Bi1 Ca1 O3 (P2₁/c); DFT (r2SCAN); ΔEf -2.03 eV/atom
Na5NiSN2 (P4/mmm); DFT (r2SCAN); electronic DOS in a window of about ±0.2 eV centered on the Fermi energy 0.515 states/eV per atom; spin polarization ratio near the Fermi energy 100 %; maximum spin magnetic moment on a single atom 0.589 μ_B
Bi4 I1 O4 P1 (C2/m), (010) biaxial strain, ε = -2%; DFT (PBEsol); maximum distance from Bi to its first-shell neighbors 2.403 angstrom; lattice strain perpendicular to the (010) planes 1.383 %
Ge1 In1 Sb1 Se4 (I-4m2), keeping the GeBiSbSe₄ lattice; rev-vdW-DF2 (remark: doubtful); electronic DOS in a window of about ±0.2 eV centered on the Fermi energy 0.193 states/eV per atom
Co1 F7 Nb1 (P2₁/m); PBE+U; magnetic moment 0.33 μB/atom
Ta2O5 (Pmmn), -1.5% biaxial strain in the (100) plane; CHGNet 0.3.0+D3(BJ) (machine-learned potential); E_strained − E_unstrained 6.833 meV per atom; average in-plane stress (tensile positive) -4.942 GPa
α-Ta₂C, (0001) biaxial strain, ε = +1%; DFT (PBEsol); volume per atom 13.8 Å3/atom [measured: unstrained Ta2C (P-3m1): volume 13.77 Å³/atom (293 K, diffraction)]
cation-ordered wurtzite Zn₃WN₄, (100) biaxial strain, ε = -1.2%; DFT (PBEsol); volume per atom 12.0 Å3/atom
N3 Nb2 V1 (P-6m2), (0001) biaxial strain, ε = +1.2%; DFT (PBEsol); volume per atom 10.1 Å3/atom
HfSiC2 (P63mc); RPBE; calculated smallest valence-to-conduction band gap at the same k-point 1.117 eV
matlockite (PbFCl) (P4/nmm), -4.5% strain applied along the [001] axis; DFT (PBEsol); average transverse strain 1.742 %
Al1 Ge2 O6 Ta1 (Fm-3m); HSE06@PBE; calculated VBM–CBM gap 3.19 eV
YScAlN3 (C2/m), +2.4% uniaxial strain along [001]; DFT (PBE); reciprocal of the direction-averaged inverse hole effective mass 0.435 m0; E_strained − E_unstrained 2.003 meV per atom; uniaxial stress (+ tensile, − compressive) 2.177 GPa
Ir1 Ni1 Pt1 Ru1 (Pmmm); DFT (PBE); volume per atom 13.8 Å3/atom
Cu3 In1 O2 (P2), -1.2% strain applied along the [100] axis; DFT (PBE); E_strained − E_unstrained 0.107 meV per atom; uniaxial stress (+ tensile, − compressive) -0.174 GPa
Hf1 S7 Se1 Sn3 (P3m1); SevenNet-0+D3(BJ) (machine-learned potential); ΔEf -0.81 eV/atom
Ge1 O2 Pb1 (P4mm); rev-vdW-DF2; electron effective mass m* 0.29 m0
wurtzite GaAs (P63mc); DFT (PBEsol); volume per atom 23.0 Å3/atom [measured: GaAs (F-43m): volume 22.59 Å³/atom (diffraction)]
Pt1 Se4 Sn1, 2D form, -1% in-plane biaxial strain; DFT (PBEsol); valence band maximum below the vacuum level 5.36 eV
Co12 Er1 P7 Pr1 (P-6); DFT (PBE); volume per atom 12.2 Å3/atom
Hf2 Nb1 O8 Zr1 (Pmm2); WC; volume per atom 10.8 Å3/atom
Si-XII; MACE-MPA-0 (machine-learned potential) (remark: doubtful: this method may have relaxed the cell to another structure than the given one); volume per atom 18.4 Å3/atom [measured: Si (Fd-3m): volume 20.02 Å³/atom (diffraction)]
Al1 Ga3 N3 P1 (P3m1); DFT (r2SCAN); electronic DOS in a window of about ±0.2 eV centered on the Fermi energy 0.055 states/eV per atom
Cr1 Ni1 P1 (Pnma); DFT (PBE); volume per atom 11.7 Å3/atom
CoCrGe2 (P21), -1% uniaxial strain along [001]; DFT (PBE); calculated VBM–CBM gap 0.00 eV
Na6 S4 Zn1 (P6₃mc); DFT (r2SCAN); volume per atom 21.3 Å3/atom
Hg1 K2 O2 (I4/mmm), -0.5% strain applied along the [110] axis; PBE+SOC; volume per atom 21.1 Å3/atom [measured: unstrained Hg1 K2 O2 (I4/mmm): volume 21.47 Å³/atom (diffraction)]
Al2In2NAs2Sb (Pmm2); PBE+D4; ΔEf -0.14 eV/atom
thenardite (Na₂SO₄), (001) biaxial strain, ε = +1.5%; DFT (PBEsol); E_strained − E_unstrained 1.374 meV per atom; average in-plane stress (tensile positive) 1.196 GPa
Hf5 O2 P5 (C2/m); WC; calculated VBM–CBM gap 0.00 eV
Ge1 S1 Se1 (P3m1); PET-OMat-S+D3(BJ) (machine-learned potential); volume per atom 21.3 Å3/atom
N2 Nb1 Ti1 (P-6m2); rSCAN; electronic DOS in a window of about ±0.2 eV centered on the Fermi energy 0.456 states/eV per atom; average vF 3.647 10⁵ m/s